Calculated properties

Ga2PtNi3Ca4 in Cm by PBEsol -> DOS near EF (about ±0.4 eV) 0.548 states/eV per atom, isotropic shear modulus μ (Hill approximation) 33.52 GPa, polycrystalline Young's modulus (Hill) 86.82 GPa, max. Γ phonon freq. (computed cell) 246.4 cm-1, alloy formation enthalpy from the Immm parent compounds Ca2Ni2Ga and Ca2Pt2Ga -5.698 meV/atom, Poisson's ratio (Voigt–Reuss–Hill average) 0.295
In2Sr2PAs in P-6m2 by PET-OMat-S (machine-learned potential) -> lowest ω_opt(Γ) (< 0 if imaginary) -85.05 cm-1
Bi2Li2Rb3K in Pm by MACE-MPA-0 (machine-learned potential) -> bulk elastic modulus 12 GPa
InAuPtBa in R3m by HSE06 -> calculated E_gap 0.00 eV
NaAlSbH in P63mc by PBEsol -> low-frequency dielectric constant 13.4
CaKAs in P4/nmm by PBEsol -> calculated smallest direct gap 1.566 eV
Hg2Li2PSb in R3m by PET-MAD-S 1.6 (machine-learned potential) -> lowest ω_opt(Γ) (< 0 if imaginary) 22.25 cm-1
ZnZr3N in Pmmm by r2SCAN -> mass per unit volume 6.625 g/cm3, mean NN distance 2.390 Å, lattice parameter a 3.286 Å, unit-cell edge length b 4.339 Å, unit-cell edge length c 6.208 Å, Zn-site bond length averaged over the 12 nearest neighbours 3.156 Å
GaAl2Mn6Si3 in Immm by PBEsol+DMFT -> largest local d moment surviving at long times in the paramagnet 1.944 μ_B, highest instantaneous on-site magnetic moment of the d electrons 2.560 μ_B
Al3Ag2Sr in P6/mmm, same cell size and shape as SrPd2Al3 by HISS -> lowest ω_opt(Γ) (< 0 if imaginary) 113.2 cm-1
Ga4As2BiP in I-4, -0.8% isotropic strain within the (110) plane by PET-OMat-S (machine-learned potential) (remark: without LO-TO splitting) -> maximum zone-center phonon frequency (no LO-TO splitting) 314 cm-1
RuPd2Sc3 in P4/mmm by r²SCAN+rVV10 -> formation energy from the elements -0.87 eV/atom
Cd4MgS2Se3 in Imm2 by PBEsol -> lowest ω_opt(Γ) (< 0 if imaginary) 35.23 cm-1
Ga3N2Sb in Cm by HSE06 (remark: doubtful) -> DOS near EF (about ±0.4 eV) 0.117 states/eV per atom
AlVO4 in F-43m by PBEsol -> atomic volume 21.2 Å³ per atom
Zn2Mg4S3Se3 in P3m1 by PBEsol -> formation energy from the elements -1.11 eV/atom
AlNi2Pd in P4/mmm, at 2.5 gigapascals by r2SCAN -> net magnetization 0.21 Bohr magnetons per atom
rock-salt PbTe in Fm-3m, +1.5% uniaxial strain along [110] by WC -> calculated smallest direct gap 0.720 eV [experiment: unstrained PbTe (rocksalt, Fm-3m): smallest direct gap = 0.32 eV (300 K)]
GaSi5 in P-3m1 by HSE12 -> calculated E_gap 0.00 eV
cesium chloride in P6_3/mmc by DD-PBE0 -> calculated smallest direct gap 8.350 eV [experiment: CsCl (CsCl type, Pm-3m): band gap = 8.3 eV (mostly low-temperature values)]
ZrYGe in P4/nmm by r2SCAN -> atomic volume 23.2 Å³ per atom
NaAlAsH in P63mc, at 3 GPa by r2SCAN -> atomic volume 17.3 Å³ per atom
trimolybdenum phosphide in Pm-3n by r2SCAN -> atomic volume 14.3 Å³ per atom [experiment: Mo3P (I-42m): volume = 14.46 Å³/atom (173 K, diffraction)]
W3SSe5 in P3m1 by r²SCAN+rVV10 -> lowest ω_opt(Γ) (< 0 if imaginary) 14.42 cm-1
CdCa3BaTe5 in Cm, same cell size and shape as BaSrCa3Te5 by PBEsol (remark: without LO-TO splitting) -> maximum zone-center phonon frequency (no LO-TO splitting) 181 cm-1
silver diphosphide in P2_1/c, +1% isotropic strain within the (100) plane by HSE06 -> calculated smallest direct gap 1.404 eV
RaSrF2 in R-3m by HSE06 -> formation energy from the elements -2.91 eV/atom
HfZrTiO6 in P3m1 by PBEsol -> calculated E_gap 2.22 eV
AlB2As3 in P3m1 by PBEsol -> atomic volume 16.4 Å³ per atom
GaAl3Ca2Te8 in Pm by GW (G0W0@r²SCAN) -> calculated E_gap 2.09 eV
InZnRbBr6 in P312 by r2SCAN -> hole effective mass (harmonic mean over directions) 1.506 m_0
Hg4SSeTe2 in I-42m by HSE12+SOC (remark: doubtful: the k-points may have missed a band edge, or a crossing of bands) -> calculated smallest direct gap 0.179 eV